Compound	Space group	System	Theory	Remark	V/N [Å3/atom]	measured
Cu1 Ru3	P4/mmm	-	DFT (r2SCAN)	-	13.1	-
cassiterite (SnO2)	-	(001) in-plane biaxial strain of +1.5%	PET-MAD-S 1.6 (machine-learned potential)	-	12.3	unstrained SnO2 (P42/mnm): volume 11.91 Å³/atom (diffraction)
Hf1 N3 Ti1 Zr1	I4mm	-	DFT (r2SCAN)	-	11.2	-
As1 K1 Sn1	P6_3mc	-	DFT-PBEsol	-	31.0	volume 31.13 Å³/atom (diffraction)
N4 Sc3 Zr1	Pm-3m	-	PET-OMAD-S (machine-learned potential)	-	11.3	-
Al3 P1 Sb2	I-4m2	-	DFT-PBE	-	26.7	-
B2 OsSi	-	-	DFT-PBEsol	-	12.6	OsSi (P213): volume 13.22 Å³/atom (diffraction)
B2 CoGa	Pm-3m	-	MACE-MPA-0 (machine-learned potential)	-	12.0	volume 11.98 Å³/atom (diffraction)
Ga1 In1 N2	P-4m2	-	DFT-PBEsol	-	13.3	-
Si-II	-	-	PET-OMAD-S (machine-learned potential)	-	15.0	Si (Fd-3m): volume 20.02 Å³/atom (298 K, diffraction)
Ru2RhAl3	P-3m1	-	DFT-PBEsol	-	13.1	-
cubic perovskite CsCdF3	-	-	PET-OMat-S (machine-learned potential)	-	19.0	-
C2 Ta1 Ti1	P4/mmm	superlattice with 1/1 periodicity	PET-OMAD-S (machine-learned potential)	-	10.4	-
cubic Li3Bi	-	-	DFT-PBEsol	-	18.6	-
Nb1 Si2 Zr1	R-3m	-	SevenNet-0 (machine-learned potential)	doubtful: it relaxed to a cell whose proportions differ from the given one's by over 8%	18.0	-
B1 C1 Zr2	P-3m1	-	DFT-PBEsol	-	13.5	-